Calculated properties

Formula; Space group; Functional; Formation energy from the elements [eV per atom]; measured
AgSb4Y2; P-4m2; r2SCAN+rVV10; -0.73; -
CuFe3O16P4; Pm; r2SCAN+U; -2.05; -
C16H16BFeP; P-1; r2SCAN+rVV10; 0.05; -
Cd2F9NiRb3; P-3m1; r2SCAN+U; -2.70; -
Bi2Pd5Pt; Pbam; r2SCAN meta-GGA; -0.17; -
FrSbSnTe3; P21/m; r2SCAN+rVV10; -0.50; -
BiCu2F8Rb; I422; r2SCAN+U; -2.32; -
AgCl6KTl; C2; r2SCAN+rVV10; -1.12; -
Cu2HfZn5; Immm; r2SCAN meta-GGA; -0.13; -
BrCl5Cs2Ir; I4mm; r2SCAN+rVV10; -1.49; -
AgCa4PdPt2; R-3m; r2SCAN meta-GGA; -0.74; -
Bi2IrO6; P42/mnm; r2SCAN meta-GGA; -1.01; -
double perovskite BiCl6Cs2Cu; Fm-3m; r2SCAN+rVV10; -1.63; -
CrMnNi2; I-4m2; r2SCAN meta-GGA; -0.07; -
BaOSeSr; Pca21; r2SCAN+rVV10; -2.57; -
Ag4Al8Ga; Pm; r2SCAN meta-GGA; 0.07; -
GeRhU; Pnma; r2SCAN meta-GGA; -0.74; -
ScZnZr6; Amm2; r2SCAN meta-GGA; 0.02; -
SeZn; R3m; r2SCAN meta-GGA; -0.85; SeZn (F-43m): formation enthalpy -160 kJ/mol, or -0.85 eV/atom (298 K, thermochemical tables)
CrGeLiTe3; P21/m; r2SCAN+rVV10; -0.49; -
Br2F4GeRb2; I4/mmm; r2SCAN+rVV10; -2.42; -
Br4FeFr; P21/c; r2SCAN+U+rVV10; -1.17; -
KCd(NO2)3; R3; r2SCAN meta-GGA; -0.70; -
O12Pu3Rb2Zn; R-3m; r2SCAN meta-GGA; -2.33; -
B7MnTb3; Cmcm; r2SCAN meta-GGA; -0.62; -
BaAu6Zn12; R-3m; r2SCAN meta-GGA; -0.27; -
Ag2S6Sc2U; C2/m; r2SCAN meta-GGA; -1.52; -
I6LiNpTl; P-31c; r2SCAN+U; -1.10; -
AuNdSn; P63mc; r2SCAN meta-GGA; -0.93; -
BaNiPaSe4; P21/m; r2SCAN+rVV10; -1.50; -
C10H12O3; P-1; r2SCAN+rVV10; -0.31; -
Au2BaLa; Pmn21; r2SCAN meta-GGA; -0.82; -